HSE06 gives the random-alloy phase of CdSnxSi1−xAs2 (x = 0.35) [I-42d] a computed band gap with spin-orbit coupling of 0.94 eV. HSE06 predicts that PbHoCuSe3 [Pnma] (remark: 4f levels left out) has a computed band gap with spin-orbit coupling of 1.65 eV and a computed least direct gap with spin-orbit coupling of 1.88 eV. GW (G0W0@r2SCAN) predicts that Cd2SnO4 [Pbam] has a computed band gap with spin-orbit coupling of 2.27 eV. HSE06 gives Pb2TmSbO6 [R-3] (remark: 4f levels left out) a computed band gap with spin-orbit coupling of 3.68 eV and a computed least direct gap with spin-orbit coupling of 3.68 eV. r2SCAN predicts that PbY2IrO8 [Cmmm] has a computed band gap with spin-orbit coupling of 0.14 eV. r2SCAN predicts that Ag3Rh2NpS6 [C2/m] has a computed band gap with spin-orbit coupling of 0.07 eV. HSE06 predicts that Na3NdBi2S6 [C2/m] (remark: 4f levels left out) has a computed band gap with spin-orbit coupling of 2.22 eV and a computed least direct gap with spin-orbit coupling of 2.38 eV. HSE06 predicts that Na3TbBi2S6 [C2/m] (remark: 4f levels left out) has a computed band gap with spin-orbit coupling of 2.15 eV and a computed least direct gap with spin-orbit coupling of 2.34 eV. GW (G0W0@HSE06) gives L21 Ru2TiSi a computed band gap with spin-orbit coupling of 0.39 eV. In experiments on it, the band gap is 0.24 eV (polycrystal). HSE06 predicts that Ra2LuAsO6 [Fm-3m] has a computed band gap with spin-orbit coupling of 4.41 eV and a computed least direct gap with spin-orbit coupling of 4.43 eV. r2SCAN gives SrY2IrO6 [P21/c] a computed band gap with spin-orbit coupling of 0.58 eV. GW (G0W0@r2SCAN) gives rock-salt ZnO [Fm-3m] a computed band gap with spin-orbit coupling of 3.25 eV. Experiment gives ZnO (P63mc) a band gap of 3.3 eV (298 K). HSE06 predicts that TlNdP4O12 [P21/c] (remark: 4f levels left out) has a computed band gap with spin-orbit coupling of 6.27 eV and a computed least direct gap with spin-orbit coupling of 6.35 eV. HSE06 predicts that the random-alloy phase of CdxZn1−xSnAs2 (x = 0.9) [I-42d] has a computed band gap with spin-orbit coupling of 0.23 eV and a computed gap bowing of 0.10 eV. r2SCAN gives La4NiPt [P21/m] a computed band gap with spin-orbit coupling of 0.00 eV. HSE06 predicts that Na4Tb3BiS8 [R-3m] (remark: 4f levels left out) has a computed band gap with spin-orbit coupling of 2.93 eV. HSE06 predicts that HoBiI6 [C2] (remark: 4f levels left out) has a computed band gap with spin-orbit coupling of 2.44 eV and a computed least direct gap with spin-orbit coupling of 2.59 eV. HSE06 predicts that CaGeTe2 [Pm] has a computed band gap with spin-orbit coupling of 1.13 eV and a computed least direct gap with spin-orbit coupling of 1.19 eV. HSE06 predicts that DyBi2O4I [P4/mmm] (remark: 4f levels left out) has a computed band gap with spin-orbit coupling of 1.75 eV and a computed least direct gap with spin-orbit coupling of 2.00 eV. r2SCAN predicts that Ca2TiIrO6 [P21/c] has a computed band gap with spin-orbit coupling of 0.08 eV. r2SCAN+rVV10 predicts that Na2PuTe3 [C2/m] has a computed band gap with spin-orbit coupling of 0.19 eV. r2SCAN predicts that LiLu2IrO6 [P21/c] has a computed band gap with spin-orbit coupling of 0.35 eV. r2SCAN+rVV10 gives Cs3Np3ZrSe8 [R-3m] a computed band gap with spin-orbit coupling of 0.09 eV. HSE06 predicts that HfNiPb [F-43m] has a computed band gap with spin-orbit coupling of 0.27 eV.